| Formula | Symmetry | Theory | Remark | Result | experimental value |
|---|---|---|---|---|---|
| monoclinic BiRbO2 | C2/c | HSE06 | - | calculated lowest direct bandgap 2.96 eV; calculated band gap with SOC 2.91 eV | - |
| monoclinic BiAgCl4 | P2/c | r²SCAN | - | calculated lowest direct bandgap 2.80 eV | - |
| rhombohedral Zn4CdS5 | R3m | HSE06 | - | calculated lowest direct bandgap 2.75 eV; calculated band gap with SOC 2.72 eV | Zn4CdS5 (alloy, F-43m): band gap = 3.25 eV (film, 190 nm, optical absorption) |
| monazite TbPO4 | - | HSE06 | 4f levels left out | calculated lowest direct bandgap 7.80 eV | - |
| orthorhombic Al2InP3 | Imm2 | HSE06 | - | calculated lowest direct bandgap 2.33 eV; calculated band gap with SOC 2.20 eV | - |
| orthorhombic MoSb2O6 | Fmm2 | HSE06 | - | calculated lowest direct bandgap 3.05 eV; calculated band gap with SOC 2.93 eV | - |
| tetragonal WAl2O6 | P4_2/mnm | HSE06 | - | calculated lowest direct bandgap 3.05 eV; calculated band gap with SOC 3.04 eV | - |
| monoclinic HgAg2GeTe2S2 | C2 | HSE06 | - | calculated lowest direct bandgap 1.12 eV | - |
| tetragonal MgLiKSe2 | I-4m2 | HSE06 | - | calculated lowest direct bandgap 3.60 eV; calculated band gap with SOC 3.31 eV; density ρ 2.99 g cm⁻³; decomposition energy (negative if stable) -15 meV/atom | - |
| perovskite MnVO3 | Pnma | r2SCAN+U | - | calculated lowest direct bandgap 0.42 eV | - |
| beta-GeS2 | - | r2SCAN+rVV10 | - | calculated lowest direct bandgap 2.72 eV | - |
| monoclinic W2ZrO8 | C2/c | HSE06 | - | calculated lowest direct bandgap 5.09 eV; density ρ 6.79 g cm⁻³; decomposition energy (negative if stable) 36 meV/atom | W2ZrO8 (P213): band gap = 4.0 eV; W2ZrO8 (P213): density = 5.072 g/cm³ |
| orthorhombic CdCaO2 | Pnma | HSE06 | - | calculated lowest direct bandgap 2.12 eV; calculated band gap with SOC 2.02 eV | Cd0.5Ca0.5O (alloy, Fm-3m): optical gap = 2.83 eV |
| hexagonal LiCl | P6_3mc | HSE06 | - | calculated lowest direct bandgap 7.41 eV | LiCl (rock salt, Fm-3m): band gap = 9.4 eV (mostly low-temperature values) |
| orthorhombic NiTeO3 | Pnma | HSE06 | - | calculated lowest direct bandgap 3.83 eV; density ρ 6.67 g cm⁻³; decomposition energy (negative if stable) 58 meV/atom | - |
| orthorhombic AlCsBr4 | Pnma | HSE06 | - | calculated lowest direct bandgap 5.63 eV; calculated band gap with SOC 5.56 eV | - |
| CuAu-type GaInAs2 | - | HSEsol | - | calculated lowest direct bandgap 0.70 eV; calculated band gap with SOC 0.58 eV; density ρ 5.59 g cm⁻³; decomposition energy (negative if stable) 22 meV/atom | Ga0.5In0.5As (alloy, F-43m): band gap = 0.75 eV, band gap = 0.72 eV (polycrystal, 300 K, direct, n = 5e16 to 2.5e18 cm-3, photoconductivity) |
| Mn2Ti3O8 | C2/m | HSE06 | - | calculated lowest direct bandgap 3.00 eV | - |
| orthorhombic ZnK2Ge2O6 | C222_1 | HSE06 | - | calculated lowest direct bandgap 4.80 eV; calculated band gap with SOC 4.80 eV | - |
| tetragonal Rb2GeTe5 | I4/mcm | HSE06 | - | calculated lowest direct bandgap 0.87 eV; calculated band gap with SOC 0.80 eV | - |
| monoclinic GaLaTe2 | P2_1/m | HSE06+D3 | - | calculated lowest direct bandgap 1.47 eV; calculated band gap with SOC 1.34 eV; density ρ 6.96 g cm⁻³; decomposition energy (negative if stable) -19 meV/atom | - |
| orthorhombic Tb3NS3 | Pnma | HSE06 | 4f levels left out | calculated lowest direct bandgap 2.16 eV | - |
| monoclinic CdCu2SiTe2Se2 | C2 | r2SCAN+rVV10 | - | calculated lowest direct bandgap 0.73 eV; calculated band gap with SOC 0.65 eV | - |
| monoclinic SnCs3Te3 | C2/c | HSE06 | - | calculated lowest direct bandgap 1.87 eV; calculated band gap with SOC 1.78 eV | - |
| La3Ag3Bi4 | I-43d | HSE06 | - | calculated lowest direct bandgap 0.90 eV | - |
| K2PdS2 | Immm | HSE06 | - | calculated lowest direct bandgap 2.82 eV | - |
| orthorhombic ZrHf2N4 | Cmcm | r2SCANh | - | calculated lowest direct bandgap 1.03 eV; calculated band gap with SOC 0.78 eV; density ρ 10.02 g cm⁻³ | - |
| Cu2ZnSiSe4 | I-42m | HSE06 | - | calculated lowest direct bandgap 1.57 eV; calculated band gap with SOC 1.49 eV | Cu2ZnSiSe4 (wurtz-stannite, Pmn21): smallest direct gap = 2.35 eV (300 K), band gap = 2.2 eV (300 K, indirect) |
| monoclinic Sn4Te3S | P2/c | HSE06 | - | calculated lowest direct bandgap 0.19 eV; calculated band gap with SOC 0.10 eV | - |
| trigonal AlSiSe3 | P-31m | HSE06 | - | calculated lowest direct bandgap 2.98 eV | - |
| CaPbO3 | Pnma | HSE06 | - | calculated lowest direct bandgap 1.71 eV | - |
| orthorhombic V2SrO5 | Pmmn | HSE06 | - | calculated lowest direct bandgap 3.29 eV | - |